{"compound": "cubic Cr2RhCo", "space_group": "Fm-3m, #225", "method": "PET-OMat-S (machine-learned potential)", "energy of formation [eV per atom]": 0.16}
{"compound": "tetragonal CoNiSi4", "space_group": "P4/mmm, #123", "method": "DFT (PBE)", "lattice constant a [Å]": 3.806, "lattice constant c [Å]": 5.386, "density [g/cm³]": 4.896, "mean distance to the nearest neighbour [Å]": 2.322, "mean distance from Si to its 10 nearest neighbours [Å]": 2.547}
{"compound": "HgMgS2", "space_group": "P63mc", "method": "DFT (PBEsol)", "mean electron mass [electron masses]": 0.11}
{"compound": "InTe", "system": "sheet, two layers, turned 180°, Te over a hollow", "method": "optB86b-vdW", "ionization potential [eV]": 5.12}
{"compound": "gallium selenide (GaSe)", "system": "2D form, two layers, turned 180°, Se over Se", "method": "PBE+D3(BJ)", "binding energy of the two layers [J/m²]": 0.197}
{"compound": "orthorhombic TiVO4", "space_group": "Pnc2, #30", "method": "HSEsol", "largest spin moment on one atom [μB]": 0.994}
{"compound": "BiSbTe3", "system": "sheet, two layers, turned 180°, Te over Te", "method": "HSE06 hybrid DFT", "computed band gap [eV]": 1.00}
{"compound": "tetragonal Mg2TlInH6", "space_group": "P4/mmm, #123", "system": "1 + 1 superlattice", "method": "MACE-MPA-0 (machine-learned potential)", "bulk modulus [GPa]": 39}
{"compound": "HfSSe", "system": "2D form, two layers, parallel, S over Se", "method": "PBE0@PBE", "computed band gap [eV]": 2.07}
{"compound": "PtSSe", "system": "2D form, two layers, parallel, S over Se", "method": "r2SCAN meta-GGA", "remark": "doubtful", "electron affinity [eV]": 4.19}
{"compound": "hexagonal TaSiC2", "space_group": "P63mc, #186", "method": "DFT (PBEsol)", "energy of formation [eV per atom]": 0.12}
{"compound": "PdCoGeSi", "space_group": "Pm", "method": "DFT (PBE)", "computed band gap [eV]": 0.00}
{"compound": "fcc iridium", "space_group": "Fm-3m, #225", "method": "DFT (PBE)", "density of states within about 0.4 eV of the Fermi level [states/eV per atom]": 0.992, "Drude plasma energy (mean over directions) [eV]": 10.37, "resistivity times mean free path, ρλ (mean over directions) [10⁻¹⁶ Ω m²]": 3.746, "experiment": "Ir (Fm-3m): product of resistivity and mean free path 3.8 10⁻¹⁶ Ω m² (film, 295 K, by Fuchs' model, Fuchs-Sondheimer fit of resistivity against thickness)"}
{"compound": "Zn3Cd3S2Se2Te2", "space_group": "Pm", "system": "1 + 1 superlattice", "method": "DFT (PBE)", "mean distance from Zn to its 4 nearest neighbours [Å]": 2.531, "mean distance from Cd to its 4 nearest neighbours [Å]": 2.692}
{"compound": "monoclinic ordered Ge0.5Sn0.5O2", "space_group": "P21/m, #11", "method": "DFT (PBE)", "hole mass (harmonic mean over directions) [m_e]": 2.165}
{"compound": "SnSTe", "system": "sheet, two layers, parallel, Te over Te", "method": "rev-vdW-DF2", "density of states within about 0.2 eV of the Fermi level [states/eV per atom]": 0.420, "binding energy of the two layers [J/m²]": 0.314}
{"compound": "Mn2FeCoPt2Ni2", "space_group": "P4mm", "system": "2 + 2 superlattice", "method": "DFT (PBEsol)", "density of states within about 0.4 eV of the Fermi level [states/eV per atom]": 1.076, "spin polarisation near the Fermi level [%]": -33.20, "largest spin moment on one atom [μB]": 3.400}
{"compound": "tantalum disulfide (TaS2)", "system": "2D form", "method": "PBE+D3(BJ)", "lattice constant a [Å]": 3.344, "mean distance to the nearest neighbour [Å]": 2.471, "height between the outermost atoms [Å]": 3.083}
{"compound": "ZrTaMo", "space_group": "Cmme", "system": "2 + 2 superlattice", "method": "r2SCAN meta-GGA", "computed band gap [eV]": 0.00}
{"compound": "In2Al4As4BiP", "space_group": "P3m1", "system": "1 + 1 superlattice", "method": "LAK", "density of states within about 0.4 eV of the Fermi level [states/eV per atom]": 0.133}
{"compound": "tetragonal In4P2SbAs", "space_group": "P-4m2, #115", "system": "2 + 2 superlattice", "method": "r2SCAN meta-GGA", "density [g/cm³]": 5.207, "mean distance to the nearest neighbour [Å]": 2.621, "lattice constant a [Å]": 4.327, "lattice constant c [Å]": 24.45, "mean distance from As to its 4 nearest neighbours [Å]": 2.642, "mean distance from Sb to its 4 nearest neighbours [Å]": 2.778}
{"compound": "hexagonal LaTeF", "space_group": "P63mc, #186", "method": "r2SCAN meta-GGA", "hole mass (harmonic mean over directions) [m_e]": 0.921}
{"compound": "monoclinic Al3Ga3P2As2Sb2", "space_group": "Pc, #7", "system": "2 + 2 superlattice", "method": "DFT (PBEsol)", "energy of formation [eV per atom]": -0.29}
{"compound": "AsSbSe2Te", "system": "2D form, two layers, parallel, Se over Se", "method": "PBE+D3(BJ)", "lattice constant a [Å]": 3.948, "mean distance to the nearest neighbour [Å]": 2.769, "height between the outermost atoms [Å]": 17.38, "spacing of the two layers' centres [Å]": 10.42}